Simulation summary

RbCa<sub>2</sub>Cl<sub>5</sub> [#71] / mBEEF / theoretical energy gap 5.73 eV
MgTe [F-43m], +0.8% biaxial strain in the (001) plane / GLLB-SC / theoretical energy gap 4.40 eV; vs lab value: unstrained MgTe (F-43m): band gap 3.6 eV
CaIr2B2 [Fddd], on the lattice of SrIr2B2 / r2SCAN / theoretical energy gap 0.00 eV
TeSe<sub>3</sub>O<sub>8</sub> [#40], uniaxially strained by -3% along [010] / r2SCAN+D3(BJ) / theoretical energy gap 3.55 eV
GaAl<sub>2</sub>NAs<sub>2</sub> [#44] / LAK / theoretical energy gap 0.34 eV
SiSSe [#46], (010) biaxial strain, ε = +2% / r2SCAN+D3(BJ) / theoretical energy gap 2.60 eV
AgMnO<sub>2</sub> [#12] / PBEsol+DMFT (remark: not the ground state) / theoretical energy gap 1.53 eV; vs lab value: band gap 1.43 eV (powder, indirect optical transition)
Mo3IrCuAl3 [P3m1] / BLYP / theoretical energy gap 0.00 eV
cubic Sr2Si [Fm-3m] / HSEsol / theoretical energy gap 0.73 eV
GdTaO4 [P2/c], +2% biaxial strain in the (001) plane, other dimensions held / r2SCAN0 / theoretical energy gap 6.85 eV
In<sub>7</sub>Sn<sub>2</sub> [#162] / HSE12s+SOC / theoretical energy gap 0.00 eV
NiSi [#59], +3.38% shear deformation between [001] and [010] / HSE06 / theoretical energy gap 0.00 eV; vs lab value: unstrained NiSi (Pnma): band gap 0 eV (metallic, no gap)
SiF<sub>4</sub> [#217] / PBEsol+D3 / theoretical energy gap 7.66 eV
InHAt2 [P63/mmc] / HSE06+D3(BJ) / theoretical energy gap 0.00 eV
Ag2RbPS4 [I-42m], on the lattice of Na2RbPS4 / HSE06 / theoretical energy gap 1.93 eV
HfZr2SiC4 [P3m1] / HLE17 / theoretical energy gap 1.17 eV